rock salt scandium monoselenide, Al(Sc), 1-in-16 replacement by HSE06 hybrid DFT (remark: doubtful: it includes the strain energy of another functional's geometry) => substitution energy 2.3 eV
LiSr4Fe3O12 (Im-3m), neutral O(i), periodic cell with 40 atoms by HSE12s => highest spin moment of any atom 3.446 μ_B
Ge4Si (Cm), B substituting for Si (site 2 of 2), 1 in 6 by r2SCAN meta-GGA (remark: doubtful) => substitution energy 0.9 eV
Cs3K3TeS2Se3 (R3) by DD-RSH-CAM => calculated bandgap 3.0 eV
KNaCdSnS4 (I-4), Au substituting for Cd, 1 in 4 by MACE-MPA-0 (machine-learned potential) => substitution energy 1.5 eV
MgNi2Pd2Ag4 (Immm) by r2SCAN meta-GGA => mean Ni–neighbor distance (12 nearest neighbors) 2.751 angstrom
B3 magnesium sulfide by DFT (PBEsol) => bulk modulus B_0 58 GPa [experimental value: MgS (Fm-3m): bulk modulus 78.9 GPa (powder, high-pressure equation of state)]
YGe (100) surface (Pnma), 7.9 Å thin film by r²SCAN+rVV10 (remark: doubtful: it includes the strain energy of another functional's geometry) => γ_surf 1.8 J m⁻²
Sc6GaN7 (I4/mmm), P substituting for N (site 3 of 4), 7.14% P by r2SCAN meta-GGA => a-axis lattice constant 3.248 angstrom, cell parameter along the c axis 31.28 angstrom, mean dopant-site bond length (CN = 6) 2.362 angstrom, relative change in volume per atom 5.760 %
V2Se3 (100) surface (P-1), 12.3 Å thin film by DFT (PBEsol) (remark: not the ground state; doubtful) => average DOS within approximately ±0.2 eV of the Fermi level 0.551 states/eV per atom, spin polarization around the Fermi energy 18.66 %, highest spin moment of any atom 1.544 μ_B
Co2GaAl, (110) thin film, ca. 8 Å thick, outermost aluminum exchanged for hafnium by HSEsol => E_vac − E_F 4.4 eV
Sc2Pd2Ag (100) surface (P4/mbm), 3.7 Å thin film by r2SCAN meta-GGA => mean NN distance 2.677 angstrom, film thickness measured between the outermost atomic centers 2.357 angstrom, minimum distance between any two atoms 2.613 angstrom
TaNiSi (R-3m), (10-11) surface, 13.2 Å film by MS-PBEl => E_vac − E_F 4.6 eV
hexagonal magnesium diboride, Re(Mg), 1-in-24 replacement by HSE06 hybrid DFT => substitution energy -1.0 eV
In2Ge2O7 (Fd-3m), Rh substituting for Ge, 1 in 8 by r²SCAN+D3(BJ)-ATM => net magnetic moment of the simulation cell (spin only) 1 μ_B, highest spin moment of any atom 0.600 μ_B
Ba4GaGe7 (P-6m2) by r2SCAN meta-GGA => average DOS within approximately ±0.4 eV of the Fermi level 0.511 states/eV per atom
Sc2ZrIr9 (P4/mmm), neutral Ir vacancy (site 1 of 4), 24-atom cell by r2SCAN meta-GGA => average DOS within approximately ±0.4 eV of the Fermi level 0.856 states/eV per atom
Ag2CuAl2 (11-20) surface (R3m), 7.1 Å thin film by DFT (PBEsol) => average DOS within approximately ±0.2 eV of the Fermi level 0.347 states/eV per atom
rhombohedral Al4C3 (R-3m), Mn substituting for Al (site 2 of 2), 1 in 16 by GAM => net magnetic moment of the simulation cell (spin only) 4 μ_B, highest spin moment of any atom 3.864 μ_B
ferrite (iron), W(Fe), 1-in-32 replacement by r²SCAN+rVV10 => average DOS within approximately ±0.4 eV of the Fermi level 0.716 states/eV per atom, spin polarization around the Fermi energy -46.02 %, net magnetic moment of the simulation cell (spin only) 77.62 μ_B, highest spin moment of any atom 2.772 μ_B
CsMnBiCl6 (P312), neutral Cl vacancy, 27-atom cell by r2SCAN meta-GGA => average outward displacement of the defect's nearest neighbors 0.048 angstrom, largest host-atom relaxation distance 0.453 angstrom
TiCoNiCu (110) surface (P4mm), 6.3 Å thin film by DFT-LDA => average DOS within approximately ±0.2 eV of the Fermi level 0.959 states/eV per atom, spin polarization around the Fermi energy -20.67 %, highest spin moment of any atom 0.383 μ_B
Sc5Si2Bi (Fmmm), Sb substituting for Si, 1 in 8 by HSE06 hybrid DFT => average DOS within approximately ±0.4 eV of the Fermi level 0.817 states/eV per atom
CaPdAs2 (001) surface (Cmcm), 9.3 Å thin film by DFT (PBEsol) => γ_surf 0.8 J m⁻²
KHg2AlS4 (I222) by PET-OMAD-S (machine-learned potential) => formation enthalpy -0.7 eV/atom
Pb4SnS2Se3 (R-3m) by DFT (PBEsol) => softest optical mode frequency at q = 0 (negative if unstable) 34.00 cm^-1
Y2IrPd3Ga4 (P-4m2), Pt(Ir), 1-in-4 replacement by HSE06 hybrid DFT => average DOS within approximately ±0.4 eV of the Fermi level 0.430 states/eV per atom
YCo4Sn6 (001) surface (I-42m), 13.9 Å thin film by DFT-LDA => E_vac − E_F 4.9 eV
TaNbWMo3 (P2_1/m) by DFT (PBEsol) (remark: without LO-TO splitting) => highest-frequency Γ mode without LO–TO splitting 263 cm^-1
ReI3 (P21/m), Mo substituting for Re (7-fold site), 1 in 6 by rVV10 => calculated width of the largest electronic gap close to E_F 0.517 eV, calculated energy separation between the highest filled and lowest empty states 0.064 eV
Ba3Ta2O8 (R-3m), Ti(Ta), 1-in-4 replacement by r²SCAN+D3(BJ) => net magnetic moment of the simulation cell (spin only) 1 μ_B, highest spin moment of any atom 0.334 μ_B
TiNb6Ga (Amm2), W(Ti), 1-in-4 replacement by DFT (PBEsol) => average DOS within approximately ±0.4 eV of the Fermi level 0.987 states/eV per atom